Calculated properties

Within LDA, HgSn (space group Pm-3m) is found to have a density of states within about 0.2 eV of the Fermi level of 0.421 states/eV per atom and a mean Fermi velocity of 13.31 10⁵ m/s.
Within SevenNet-l3i5 (machine-learned potential), AlIn$_{2}$YN$_{4}$ (space group #6) is found to have a bulk modulus of 135 GPa.
Within OFR2, TiBa$_{2}$GeO$_{6}$ (space group #225) (remark: doubtful) is found to have a hole mass (harmonic mean over directions) of 1.114 m_e.
Within OFR2, 1T-PdSe$_{2}$ (-1% strain applied along the [0001] axis) is found to have a volume of 19.5 Å³/atom. Experimentally, unstrained PdSe2 (Pbca) has a volume of 21.20 Å³/atom (diffraction).